Calculated properties

MgZnHgTe3 (Imm2), (100) surface, 6.7 Å film
functional: DFT (PBE)
remark: doubtful: it includes the strain energy of another functional's geometry
γ$_{surf}$: 0.29 J/m2

CoNiB (Fmmm), (110) surface, 3.6 Å film
functional: SevenNet-0 (machine-learned potential)
γ$_{surf}$: 2.27 J/m2

GeSi$_{3}$C$_{3}$Sn (#8)
functional: DFT (PBEsol)
remark: doubtful
elastic-constant Debye temperature T$_{D}$: 648.0 K

β-Na$_{3}$PS$_{4}$ (001) surface, t$_{film}$ = 10.4 Å
functional: DFT (PBEsol)
γ$_{surf}$: 0.31 J/m2

Hg$_{4}$ZnSeTe$_{4}$ (11$\bar{2}$0) surface (#160), t$_{film}$ = 9.0 Å
functional: DFT-LDA
ionisation energy: 5.16 eV

Zr$_{2}$CS MAX phase, C-site B, substitution level 1/8
functional: r2SCAN meta-GGA
remark: doubtful: it includes the strain energy of another functional's geometry
substitution energy: 0.61 eV

PtNiGeSi (#31)
functional: DFT (PBE)
density of states within about 0.2 eV of the Fermi energy: 0.315 states/eV per atom

cubic CdSe (#216)
functional: GLLB-SC
computed band gap E$_{g}$: 1.30 eV
lab value: band gap = 1.7 eV (zincblende, 300 K)

GaAlO$_{3}$ (0001) surface (#148), t$_{film}$ = 17.7 Å
functional: DFT (PBEsol)
computed band gap E$_{g}$: 3.78 eV
lab value: GaAlO3 (alloy, R-3c): band gap = 6.45 eV (film, XPS energy-loss onset)

WMo$_{3}$SSe$_{7}$ (#156), neutral S-on-Se antisite defect (site 2 of 7), supercell size: 36 atoms
functional: HSE06@PBE
computed widest band gap in the vicinity of the Fermi level: 1.124 eV
computed highest occupied to lowest unoccupied eigenvalue gap: 1.124 eV

KRbSr2Cl6 (Cmmm)
functional: DFT-LDA
remark: doubtful
hole effective mass (harmonic mean over directions): 1.681 mₑ

NbN, (11-20) film, about 9 Å thick
functional: DFT (PBEsol)
density of states within about 0.2 eV of the Fermi energy: 0.561 states/eV per atom

MgZnTe$_{2}$ (#156), neutral Te vacancy (next to 4 Zn), supercell size: 32 atoms
functional: HSE06@PBE
computed widest band gap in the vicinity of the Fermi level: 1.676 eV
computed highest occupied to lowest unoccupied eigenvalue gap: 1.676 eV

CaPd2P2 (I4/mmm)
functional: PET-OMat-S (machine-learned potential)
formation energy from the elements: -0.86 eV/atom

Hf$_{4}$N$_{3}$ (100) surface (#139), t$_{film}$ = 11.2 Å
functional: r2SCAN meta-GGA
mean NN distance: 2.211 Å
film thickness t from the outermost nuclear positions: 9.289 Å
shortest nearest-neighbor distance: 2.165 Å

SnGe$_{4}$C (#156), Sn-site In, substitution level 1/4
functional: r2SCAN meta-GGA
lattice parameter a: 3.850 Å
cell parameter along the c axis: 9.799 Å
mean dopant–neighbour distance over the 4 closest atoms: 2.581 Å
ΔV/V (per-atom volumes): -0.671 %

CuPt-ordered GaAlAs$_{2}$ (11$\bar{2}$0) surface, t$_{film}$ = 6.1 Å
functional: HSEsol
computed minimum vertical band gap: 1.070 eV

InGa$_{3}$Al$_{2}$As$_{4}$N$_{2}$ (#8)
functional: DFT (PBE)
D$_{calc}$: 5.005 g/cm^3
mean NN distance: 2.168 Å
lattice parameter a: 19.72 Å
b lattice parameter: 3.761 Å
cell parameter along the c axis: 6.313 Å
lattice angle β of the conventional cell: 90.18 degrees

GeSiP$_{2}$ (#8)
functional: PBE+D3(BJ)
lattice parameter a: 14.73 Å
b lattice parameter: 3.597 Å
cell parameter along the c axis: 8.972 Å
D$_{calc}$: 3.466 g/cm^3
mean NN distance: 2.309 Å
lattice angle β of the conventional cell: 100.4 degrees

HfTiO$_{4}$ (#13)
functional: AM05
atomic volume: 12.6 Å³/atom

In$_{4}$AlP$_{2}$As$_{3}$ (11$\bar{2}$0) surface (#160), t$_{film}$ = 8.5 Å
functional: r2SCAN meta-GGA
electron affinity (EA): 3.93 eV

CsZrBr$_{3}$ (10$\bar{1}$0) surface (#194), t$_{film}$ = 20.7 Å
functional: PET-MAD-S 1.6 (machine-learned potential)
γ$_{surf}$: 0.10 J/m2

c-BAs (110) surface, t$_{film}$ = 21.9 Å
functional: DFT (PBEsol)
electron affinity (EA): 4.88 eV

Cd$_{4}$HgSTe$_{4}$ (#44)
functional: DFT (PBEsol)
average distance from Cd to its 4 nearest neighbors: 2.769 Å

CdSnAs2 (R-3m), (11-20) surface, 6.0 Å film
functional: DFT-LDA
density of states within about 0.2 eV of the Fermi energy: 0.805 states/eV per atom

zinc-blende InP (F-43m), (110) surface, 18.7 Å film
functional: r2SCAN meta-GGA
electron affinity (EA): 4.05 eV
lab value: electron affinity = 4.4 eV ((110) face, derived from the photoelectric threshold)

Ba$_{4}$SiGe$_{3}$O$_{12}$ (#1)
functional: DFT (PBEsol)
atomic volume: 16.6 Å³/atom

SnS$_{2}$, 2D slab
functional: DFT-LDA
mean 2D Young's modulus: 72.79 N/m

W2SSeTe2 (P3m1), neutral Se vacancy, 24-atom cell, from the pure elements
functional: rev-vdW-DF2
energy of formation: 3.25 eV

La3YO6 (P3m1), As substituting for O (site 4 of 6), 1 in 18
functional: DFT (PBEsol)
total magnetization of the cell: 1 μ_B
max. atomic spin moment m$_{s}$: 0.357 μ_B

NaTl (110) surface (#221), t$_{film}$ = 13.6 Å
functional: DFT (PBE)
density of states within about 0.2 eV of the Fermi energy: 0.584 states/eV per atom

BeZnS2 (P-4m2)
functional: DFT (PBE)
D$_{calc}$: 3.345 g/cm^3
mean NN distance: 2.194 Å
average distance from Be to its 4 nearest neighbors: 2.149 Å
average distance from Zn to its 4 nearest neighbors: 2.329 Å